DFT results

compound  space group  observed  theory  volume [Å³/atom]
Y2MgNi3Ge4  P-4m2, tetragonal  -  DFT (r2SCAN)  16.8
BaAg6Zn6  Immm, orthorhombic  -  DFT (r2SCAN)  17.9
CCl4  P21/c  -  r2SCAN+rVV10  24.0
Ba2Au6InSi  R-3m  -  DFT (r2SCAN)  25.0
Sr3Cu8Zn3  Immm, orthorhombic  -  DFT (r2SCAN)  18.7
C2H14Cl2CuN10O14  P-1, triclinic  -  r2SCAN+rVV10  9.4
LiIrAg2H6  P-3m1, trigonal  -  DFT (r2SCAN)  12.2
Na3Mn3FeS8  R-3m, rhombohedral  -  DFT (r2SCAN)  19.0
Sr2Pd2Al  Fdd2, orthorhombic  volume = 24.52 Å³/atom (293 K, diffraction)  DFT (r2SCAN)  24.7
YZrPt  Pnma, orthorhombic  -  DFT (r2SCAN)  22.9
SrGa2O4  I-42d  SrGa2O4 (P21/c): volume = 14.42 Å³/atom (diffraction)  DFT (r2SCAN)  13.4
Cs4Zn2PbSn  Amm2, orthorhombic  -  DFT (r2SCAN)  44.7